Calculated properties

Within HSE06@PBE, a 2D sheet of Sb3GaSe4Te2 (-0.5% biaxial strain in its plane) (remark: doubtful: the k-points may have missed a band edge, or a crossing of bands) is found to have an ionization energy of 5.41 eV.
Experiment gives Pd2Si (P-62m) a volume of 13.94 Å³/atom (diffraction). Pd2Si in P-62m was studied in GGA-PBEsol, where its volume equals 13.9 Å3/atom.